Simulation summary

When IrSi2 (space group Pnnm) is calculated with hybrid DFT (HSE06), the volume per atom is 15 A^3/atom.
When wurtzite AlN (biaxially strained by -1.2% in the (10-10) plane) is calculated with PET-OMat-S+D3(BJ) (machine-learned potential), the volume per atom is 10 A^3/atom. When unstrained AlN (P63mc) is measured, the volume is 10.43 Å³/atom (diffraction).
We ran DFT (r2SCAN) on Cu2SiTe3 (space group Cmc21) and found that its bulk modulus is 58 GPa.
When SrWO4 (space group P2/c) is calculated with DFT (r2SCAN) (remark: doubtful: it includes the strain energy of another functional's geometry), the enthalpy of formation is -2.8 eV atom⁻¹. In the lab, SrWO4 (I41/a) shows a formation enthalpy of -1639 kJ/mol (298 K, Barin's thermochemical tables).